Simulation summary

- rock salt PbTe: PET-OMat-S (machine-learned potential) cell volume per atom 35.5 Å³/atom [observed: volume 33.73 Å³/atom (diffraction)]
- Cs2TeSe2 (Cmc21): PET-OMAD-S (machine-learned potential) cell volume per atom 36.3 Å³/atom
- WSnO4 (P4/mmm, tetragonal), biaxial ε∥ = +2.4%, (110) plane: GGA-PBE cell volume per atom 11.3 Å³/atom [observed: unstrained WSnO4 (Pnna): volume 13.65 Å³/atom (diffraction)]
- Na3LiS4 (P-3m1), -2.4% biaxial strain in the (0001) plane: DFT-LDA cell volume per atom 18.4 Å³/atom
- β-tridymite SiO2 (P63/mmc), at 4 GPa: Vashishta (force field) cell volume per atom 15.7 Å³/atom [observed: SiO2 (P63/mmc) at ambient pressure: volume 15.23 Å³/atom (diffraction)]
- KBiF6 (P42/mcm), at 2 GPa: WC cell volume per atom 16.7 Å³/atom [observed: KBiF6 (P-4c2) at ambient pressure: volume 17.33 Å³/atom (diffraction)]
- TaO2Cl (P4/mmm, tetragonal): SevenNet-l3i5 (machine-learned potential) cell volume per atom 19.0 Å³/atom
- Ta4Ge3 (C2/m, monoclinic): revPBE cell volume per atom 18.2 Å³/atom